| compound | symmetry | system | method | remark | result | experimental value |
|---|---|---|---|---|---|---|
| Nb₅O₁₂ | C2 | +0.8% equibiaxial strain in (100) | MACE-MPA-0 (machine-learned potential) | doubtful: it relaxed to a cell whose proportions differ from the given one's by over 8% | strain-induced change in total energy 0.441 meV per atom; avg. in-plane stress (+ = tension) 0.519 GPa | - |
| cubic BaCl2 | Fm-3m | +0.5% uniaxial strain along [001] | PBE+D3(BJ) | - | conduction-band effective mass 0.34 mₑ | - |
| Rb2Sn2O5 | P4/mmm | - | DFT (PBE) | - | density of states within about 0.2 eV of the Fermi energy 0.102 states/eV per atom | - |
| BiGaO₃ | R-3c | - | PBE+D3 | - | orientationally averaged effective hole mass (harmonic average) 0.989 mₑ | - |
| diopside (CaMgSi₂O₆) | - | +2% (001) biaxial strain, out-of-plane dimension fixed | r2SCAN meta-GGA | - | mean nearest-neighbour distance 1.740 Å; shortest center-to-vertex distance in the O coordination polyhedron 1.599 Å; largest O–ligand distance in the first coordination shell 1.689 Å | - |
| beta-CrPO₄ | - | - | PET-OMat-S+D3(BJ) (machine-learned potential) | not the ground state | V/N 10.6 Å3/atom | CrPO4 (Imma): volume 11.74 Å³/atom (diffraction) |
| Bi₂S₃ | - | atomically thin sheet, biaxial strain ε_∥ = +1% | HSE06 hybrid DFT | - | electron affinity (EA) 4.33 eV | - |
| Te | C2/m | - | r2SCAN+D3(BJ) | doubtful: it relaxed to a cell whose proportions differ from the given one's by over 8% | density of states within about 0.4 eV of the Fermi energy 0.288 states/eV per atom; structural energy difference relative to the Pm-3m form -2.90 meV per atom | - |
| NbN | P6₃mc | - | MACE-MPA-0 (machine-learned potential) | - | formation enthalpy -0.77 eV per atom | NbN (phase not stated): formation enthalpy -1.22 eV/atom (298 K) |
| ordered Zr₀.₅Hf₀.₅O₂ | P2₁/c | under uniaxial strain of -0.75% in the [001] direction | DFT (PBEsol) | - | lowest optical phonon frequency at Γ (imaginary shown as negative) 84.68 cm⁻¹ | - |
| SnSb2Se2Te2 | R3m | +3% uniaxial strain along [1-100], other dimensions held | rev-vdW-DF2 | - | mean nearest-neighbour distance 2.946 Å; shortest center-to-vertex distance in the Se coordination polyhedron 2.847 Å; largest Se–ligand distance in the first coordination shell 3.332 Å | - |
| Li₄BiCo₃O₈ | C2/m | - | r2SCAN meta-GGA | - | largest local magnetic moment (spin contribution) 2.870 μB | - |
| TlRbAu₂O₄ | Amm2 | - | HSE06@PBE | - | computed minimum vertical band gap 3.079 eV | - |
| ZrWO₅ | I4mm | under 6 GPa pressure | DFT (PBEsol) | - | volumetric strain -4.542 % | - |
| CdSbInS₄ | I-4 | - | DFT (PBE) | - | conduction-band effective mass 0.60 mₑ | - |
| Ga₂AlSb₃ | P3m1 | - | PET-OMat-S (machine-learned potential) | - | Hill shear modulus 29.02 GPa; VRH-averaged elastic modulus E 72.17 GPa; elastic tensor component C11 90.43 GPa; elastic tensor component C12 27.77 GPa; elastic tensor component C13 22.31 GPa; elastic tensor component C33 96.19 GPa | - |
| NiW₂ | Fm-3m | - | DFT-LDA | - | V/N 15.2 Å3/atom | - |
| Sb₂Se₂Te | R-3m | - | DFT-LDA | - | Hill shear modulus 29.86 GPa; VRH-averaged elastic modulus E 74.11 GPa; elastic tensor component C11 96.12 GPa; elastic tensor component C12 28.24 GPa; elastic tensor component C13 32.02 GPa; elastic tensor component C33 60.74 GPa | - |
| β-Sn | - | +2% (001) biaxial strain, out-of-plane dimension fixed | DFT (PBE) | - | density of states within about 0.2 eV of the Fermi energy 0.533 states/eV per atom; average band velocity magnitude at E_F 12.01 10⁵ m/s; avg. in-plane stress (+ = tension) 2.075 GPa | - |
| Hf₂Nb₂CrN₅ | I4/mmm | -2.4% equibiaxial strain in (001) | DFT-LDA | - | density of states within about 0.2 eV of the Fermi energy 0.403 states/eV per atom; spin polarization around the Fermi energy 14.27 %; largest local magnetic moment (spin contribution) 2.120 μB | - |
| ordered SnS₀.₅Se₀.₅ | R-3m | - | optB88-vdW | - | V/N 27.0 Å3/atom | - |
| ordered Mg₀.₅Zn₀.₅Li₃ | P4/mmm | - | LDA (VWN) | - | density of states within about 0.2 eV of the Fermi energy 0.444 states/eV per atom | - |
| Mo2Se3Te | P3m1 | P3m1 order with 24% unlike pairs | r2SCAN meta-GGA | - | computed band gap 0.69 eV | Mo2Se3Te (alloy, P63/mmc): optical gap 1.42 eV (1 layer, photoluminescence peak) |
| Co₃Pt₂Pd₃ | P4mm | fixed Co₃Pt₂Ni₃ cell | DFT (PBEsol) | - | magnetic moment per atom 0.74 μ_B/atom | - |